When hexagonal Al1 Ge1 Sr1 (P-6m2, #187) is calculated with DFT (r2SCAN), the cell length a is 4.297 Å, the length of lattice vector c is 4.779 Å, the ρ is 4.069 g/cm^3, the mean NN distance is 2.802 Å and the minimum distance between any two atoms is 2.481 Å. When it is measured, a = 4.294, c = 4.72 Å (single crystal, 160 K, single-crystal X-ray diffraction).
We ran DFT-PBEsol on magnesium at the silicon position (Mg_Si) (site 4 of 4) in rhombohedral ordered Ge0.2Si0.8 (R-3m, #166) (4.17% Mg) and found that its cell length a is 3.906 Å, its length of lattice vector c is 47.52 Å, its average distance from the dopant site to its 4 nearest neighbors is 2.552 Å and its per-atom volume change ΔV/V0 is 1.903 %.